DFT results

Compound; Symmetry; Case; Functional; Result; lab value
1T-zirconium disulphide; No. 164; -; r²SCAN+rVV10; V/N 23 Å3/atom; -
zinc(II) sulfate; No. 82; -; r2SCAN; "ρ 2.99 g cm⁻³; energy above the convex hull of competing phases 15 meV per atom; atomization energy per atom 4.18 eV atom⁻¹"; "ZnSO4 (Pnma): cohesive energy = 2389 kJ/mol, or 4.1267 eV per atom (atomisation enthalpy at 298 K); ZnSO4 (zinkosite, Pnma): density = 3.883 g/cm³ (298 K)"
Ca2CuZn2Sb3; P63/mmc; no spin; HSE06; V/N 25 Å3/atom; -
Na3LaBi2; No. 122; -; r²SCAN+rVV10; magnetic moment 0.0 μB per atom; -
Na2CdSnS4; I-4; -; r2SCAN; "shear modulus G 9 GPa; E-modulus 24 GPa"; -
Li11Co6O18; No. 43; -; r²SCAN+U; "ρ 4.19 g cm⁻³; energy above the convex hull of competing phases 46 meV per atom"; -
MgVO3; No. 2; -; r²SCAN+U; V/N 10 Å3/atom; MgVO3 (Cmmm): volume = 13.88 Å³/atom (diffraction)
KCoMnF7; No. 15; -; r²SCAN+U; V/N 15 Å3/atom; -
lead zinc tungstate; No. 31; -; an optimally tuned hybrid with spin-orbit coupling; computed bandgap energy 3.8 eV; -
Ac4NiMn3O12; No. 148; -; r²SCAN+U; ΔEf -2.9 eV atom⁻¹; -
TiMoCrB6; No. 160; nonmagnetic calculation; r2SCAN; bulk elastic modulus 287 GPa; -
CsCuSe3; C2/c; -; r²SCAN+rVV10; ΔEf -0.6 eV atom⁻¹; -
dirhenium decachloride; No. 20; -; HSE06; computed Eg (direct) 0.68 eV; -
tetragonal lead(II) titanate; No. 99; -; r2SCAN; "ρ 7.60 g cm⁻³; energy above the convex hull of competing phases -27 meV per atom; atomization energy per atom 5.75 eV atom⁻¹"; density = 7.9 g/cm³ (single crystal)
CaReN3; No. 15; -; r²SCAN, on the structure from r²SCAN, of the electrons alone, at long wavelengths; "n (r²SCAN) 2.422; r2SCAN birefringence 0.455"; -
Zr2Al3C4; No. 156; -; r2SCAN; "ρ 4.77 g cm⁻³; atomization energy per atom 6.42 eV atom⁻¹; DOS at EF 0.11 per eV per atom"; Zr2Al3C4 (P63mc): density = 4.73 g/cm³ (ceramic)
pseudobrookite cobalt dititanate; -; -; r²SCAN+rVV10; computed bandgap energy 1.3 eV; -
Na2CdSnSe4; No. 7; -; r²SCAN+rVV10; computed Eg (direct) 1.92 eV; -
BaMg2Sb2; No. 164; -; HSE06; computed bandgap energy 1.4 eV; -
Ca3Co2Ni7; No. 166; double counting: fixed, kelvin: 600; PBEsol+DMFT at 600 K with a fixed double counting, paramagnetic; "Eg (DMFT, paramagnetic) 0.0 eV; DMFT mass enhancement 1/Z 2.5; coefficient of the T-linear electronic heat capacity per formula unit in DMFT 130.6 mJ/(mol K²); largest screened local moment along one axis from paramagnetic DMFT 1.1 μB; largest instantaneous local magnetic moment along one axis from DMFT 1.64 μB"; -
Ag2GeS3; No. 36; -; r²SCANh; V/N 22 Å3/atom; volume = 22.06 Å³/atom (diffraction)
copper sesquioxide; No. 11; -; r²SCAN+rVV10; V/N 10 Å3/atom; -
Cs2TlF5; C2/m; -; G0W0 with spin-orbit coupling; computed bandgap energy 6.8 eV; -
Ba2CrMn3P4; No. 132; -; r²SCAN+rVV10; computed bandgap energy 0.0 eV; -